Calculated properties

[DFT-PBEsol] Y-Ni-Sn compound Y2Ni2Sn [Immm, No. 71]: K_0 = 100 GPa
[DFT-r2SCAN] Sc-Ni-Al compound Sc12Ni5Al [Immm, No. 71]: K_0 = 80 GPa
[r2SCAN+rVV10] ScSeBr [Pmmn, No. 59]: K_0 = 29 GPa
[DFT-r2SCAN] yttrium gallium phosphide Y2GaP [Cmcm, No. 63]: K_0 = 79 GPa
[r2SCAN+rVV10] Mg2CdZn2S5 [I-4m2]: K_0 = 69 GPa
[r2SCAN+rVV10] sodium palladium sulfide Na2PdS2 [Cmc21, No. 36]: K_0 = 46 GPa
[r2SCAN+rVV10] strontium yttrium silver sulfide SrYAgS3 [C2/m, No. 12]: K_0 = 67 GPa
[DFT-r2SCAN] MnAl2O4 [Imma]: K_0 = 208 GPa; vs experimental value: MnAl2O4 (Fd-3m): bulk modulus = 200 GPa (single crystal, Brillouin scattering)
[DFT-r2SCAN] K2ZnO2 [Ibam]: K_0 = 52 GPa
[r2SCAN+U] calcium nickel fluoride CaNi2F6 [P-31m, No. 162]: K_0 = 88 GPa
[DFT-r2SCAN] U-Mn compound UMn [Fd-3m, No. 227]: K_0 = 97 GPa
[DFT-r2SCAN] iron nickel arsenide FeNiAs4 [P21/c, No. 14]: K_0 = 121 GPa
[DFT-r2SCAN] germania [Fdd2, No. 43]: K_0 = 25 GPa; vs experimental value: GeO2 (rutile, P42/mnm): bulk modulus = 265 GPa (single crystal, isothermal, K' assumed 4, diamond anvil cell XRD)
[DFT-r2SCAN] zinc tungsten nitride Zn3WN4 [Pmn21, No. 31]: K_0 = 162 GPa
[r2SCAN+rVV10] ScSbTe [Pnma, No. 62]: K_0 = 69 GPa
[DFT-r2SCAN] YNb6Sn6 [P6/mmm]: K_0 = 125 GPa
[DFT-r2SCAN] Sr-In compound Sr3In [P63/m, No. 176]: K_0 = 17 GPa
[DFT-r2SCAN] ordered Cd0.25Zn0.75Se [P-43m, No. 215]: K_0 = 61 GPa
[DFT-r2SCAN] Sr-Pt-Zn compound Sr2PtZn3 [Fmmm, No. 69]: K_0 = 48 GPa
[r2SCAN+rVV10] Be4Te3Se [P-43m]: K_0 = 65 GPa
[r2SCAN+rVV10] ordered CuGaTe1.5Se0.5 [C2, No. 5]: K_0 = 61 GPa
[r2SCAN+U] MnCaB2O5 [P21/c, No. 14]: K_0 = 105 GPa
[DFT-r2SCAN] Ir-Ag compound Ir2Ag [P-3m1, No. 164]: K_0 = 243 GPa
[r2SCAN+rVV10] indium bismuth telluride In2BiTe [R-3m, No. 166]: K_0 = 51 GPa
[DFT-r2SCAN] Sc3ZnN [Pm-3m]: K_0 = 114 GPa
[r2SCAN+rVV10] calcium thiogallate [R-3m, No. 166]: K_0 = 40 GPa
[DFT-r2SCAN] scandium copper phosphide Sc2Cu2P3 [R-3m, No. 166]: K_0 = 114 GPa
[DFT-r2SCAN] Mn3GeC [Pm-3m, No. 221]: K_0 = 100 GPa
[r2SCAN+U] zircon-type scandium vanadate: K_0 = 165 GPa; vs experimental value: bulk modulus = 178 GPa (zircon, 300 K, high-pressure powder XRD)
[DFT-r2SCAN] AgInS2 [Pna21]: K_0 = 58 GPa; vs experimental value: AgInS2 (chalcopyrite, I-42d): bulk modulus = 54.1 GPa
[r2SCAN+rVV10] lithium titanium sulfide LiTi2S4 [C2/m, No. 12]: K_0 = 54 GPa
[DFT-r2SCAN] potassium lithium sulfide KLiS [P4/nmm, No. 129]: K_0 = 31 GPa